{"compound": "tetragonal ordered Cs0.25Na0.75", "space_group": "P4/mmm", "method": "GGA-PBE", "mean atomic volume [Å3/atom]": 53.3}
{"compound": "chalcopyrite AgAlTe2", "method": "PW91", "mean atomic volume [Å3/atom]": 31.8, "lab value": "volume 29.31 Å³/atom (diffraction)"}
{"compound": "tetragonal BaSrBi", "space_group": "I4/mmm", "method": "GGA-PBEsol", "mean atomic volume [Å3/atom]": 39.9}
{"compound": "CuSeO4", "space_group": "Cmcm", "method": "GGA-PBEsol", "mean atomic volume [Å3/atom]": 11.9}
{"compound": "orthorhombic ZrTi2O", "space_group": "Cmmm", "method": "PET-OMAD-S (machine-learned potential)", "mean atomic volume [Å3/atom]": 14.4}
{"compound": "tetragonal Ge3C", "space_group": "P-4m2", "method": "GGA-PBEsol", "mean atomic volume [Å3/atom]": 16.9}
{"compound": "CaHfSi2", "space_group": "Amm2", "method": "MACE-MPA-0 (machine-learned potential)", "mean atomic volume [Å3/atom]": 19.3}
{"compound": "GaAl5N6", "space_group": "P31m", "method": "SevenNet-l3i5 (machine-learned potential)", "mean atomic volume [Å3/atom]": 10.8}